[DFT (r2SCAN)] AcCs2IO6 (space group #166): volume per atom = 19 Å3/atom
[DFT (r2SCAN)] La3Pt2Si4Zn2 (space group #71): volume per atom = 21 Å3/atom
[DFT (r2SCAN)] SnTi5Zn2 (space group #139): volume per atom = 17 Å3/atom
[DFT (r2SCAN)] Ag2SeO4 (space group Fddd): volume per atom = 15 Å3/atom [observed: volume = 14.60 Å³/atom (diffraction)]
[r2SCAN+rVV10] Ba2BiORb (space group #123): volume per atom = 32 Å3/atom
[DFT (r2SCAN)] TaRu2Pt (space group P4/mmm): volume per atom = 15 Å3/atom
[DFT (r2SCAN)] Fe6Ge6Ti (space group #191): volume per atom = 14 Å3/atom [observed: volume = 13.37 Å³/atom (diffraction)]
[DFT (r2SCAN)] Al2GeSc (space group #123): volume per atom = 17 Å3/atom